Calculated properties

| Formula | Symmetry | Case | Theory | Remark | Result | experiment |
|---|---|---|---|---|---|---|
| (10-10) wurtzite ZnTe surface | - | film thickness 14.8 Å | PBE+D3(BJ) | doubtful: it includes the strain energy of another functional's geometry | surface energy σ 0.47 J m⁻² | ZnTe (F-43m): surface energy 0.56 J/m² ((110) face, fracture energy, fracture experiments) |
| (10-10) wurtzite BN surface | - | film thickness 8.8 Å | DFT (r2SCAN) | - | surface energy σ 2.13 J m⁻² | - |
| (11-20) 9R-ZnS surface | - | film thickness 3.7 Å | HSE06+D3(BJ) | - | conduction band minimum below the vacuum level 2.59 eV | ZnS (zincblende, F-43m): electron affinity 3.9 eV |
| Sn4As3 | R-3m, no. 166 | - | DFT-PBEsol | doubtful | near-Fermi-level density of states (DOS, window half-width ≈ 0.2 eV) 0.335 states/eV per atom | - |
| Li4Si2PN3 | Amm2, no. 38 | - | vdW-DF-cx | - | E_f -0.32 eV atom⁻¹ | - |
| (111) fcc Ru surface | - | film thickness 8.7 Å | WC | - | calculated VBM–CBM gap 0.00 eV | bulk Ru (hexagonal, P63/mmc): band gap 0 eV (a metal, no gap) |
| (110) Li2ClF surface | P4/mmm, no. 123 | film thickness 21.2 Å | DFT (r2SCAN) | - | mean nearest-neighbour (NN) spacing 2.110 Å; slab thickness d between the centres of the outermost atoms 20.61 Å; closest atom–atom distance 1.789 Å | - |
| O3-type NaCrS2 | R-3m, no. 166 | - | DFT-PBEsol | - | atomic volume 17.4 Å^3/atom | volume 17.77 Å³/atom (300 K, diffraction) |
| SnSSe | P3m1, no. 156 | Sb-for-Se substitution (Sb_Se), doped at 1 in 9, biaxially strained by -1.2% in the (0001) plane | DFT (LDA) | doubtful: it includes the strain energy of another functional's geometry | substitution energy E_sub 1.63 eV | - |
| ordered Ga0.8Al0.2As | Cm, no. 8 | - | DFT (r2SCAN) | - | E_f -0.49 eV atom⁻¹ | - |
| Sn2SiGeO8 | Pmmm, no. 47 | - | BLYP | doubtful | shear modulus (VRH average) 76.30 GPa; Young's modulus E in the Hill approximation 197.0 GPa; Poisson's ratio (Voigt–Reuss–Hill average) 0.291; longitudinal sound velocity vl (polycrystalline) 6.802 km/s; shear sound speed (polycrystalline) 3.694 km/s; elastic Debye temperature θD 543.1 K | - |
| (11-20) wurtzite MgO surface | - | film thickness 5.0 Å | rigid-ion Morse (force field) | - | surface energy σ 1.28 J m⁻² | MgO (Fm-3m): surface energy 1.2 J/m² (298 K) |
| HfSTe | P3m1, no. 156 | atomically thin sheet, 1 monolayer | PET-OMAD-S (machine-learned potential) | doubtful: it includes the strain energy of another functional's geometry | E_f -1.19 eV atom⁻¹ | - |
| SnSi2Ge3 | P3m1 | neutral Sn-on-Ge antisite (next to 1 Si and 3 Sn), 24-atom cell, from the pure elements | DFT (r2SCAN) | - | energy of formation 0.75 eV | - |
| TiSSe | P3m1, no. 156 | - | PET-OMAD-S (machine-learned potential) | doubtful: it includes the strain energy of another functional's geometry | E_f -1.26 eV atom⁻¹ | - |
| (010) IrNiSi2 surface | Pmc21, no. 26 | film thickness 17.9 Å | DFT-PBE | - | mean nearest-neighbour (NN) spacing 2.334 Å; slab thickness d between the centres of the outermost atoms 16.81 Å; closest atom–atom distance 2.312 Å | - |
| RbCl | R-3m, no. 166 | S-for-Cl substitution (S_Cl), doped at 1 in 16, biaxially strained by +1% in the (111) plane | PBE+D3(BJ) | doubtful: it includes the strain energy of another functional's geometry | substitution energy E_sub 3.44 eV | - |
| fcc Pd | - | - | DFT-PBEsol | - | atomic volume 14.6 Å^3/atom | volume 14.75 Å³/atom (diffraction) |
| LaSc3N4 | Cmmm, no. 65 | neutral La vacancy (V_La), calculated in a cell of 32 atoms | DFT-PBE | - | mean outward relaxation of the nearest neighbours around the defect 0.087 Å; max. displacement of host atoms 0.160 Å | - |
| (110) CrSi2 surface | I4/mmm, no. 139 | film thickness 13.1 Å | PW91 | doubtful | near-Fermi-level density of states (DOS, window half-width ≈ 0.2 eV) 0.548 states/eV per atom | - |
| Li2TaNbO6 | R3, no. 146 | - | DFT-PBE | - | shear modulus (VRH average) 32.73 GPa; Young's modulus E in the Hill approximation 86.77 GPa; mixing energy relative to LiNbO3 and LiTaO3 in the R-3 structure 1.096 meV per atom | - |
| ordered Al0.5Ga0.5F3 | R-3, no. 148 | - | PBE0 | doubtful: it includes the strain energy of another functional's geometry | mixing energy relative to GaF3 and AlF3 in the R-3c structure 3.565 meV per atom | - |
| GeBi2Te4 | R-3m | sheet, 2 layers | r2SCAN+rVV10 | - | calculated lowest direct band-gap energy E_dir 0.829 eV | bulk GeBi2Te4 (R-3m): band gap 0.23 eV |
| ZrMoS3Te | P3m1, no. 156 | - | DFT (LDA) | doubtful: it includes the strain energy of another functional's geometry | E_f -1.07 eV atom⁻¹ | - |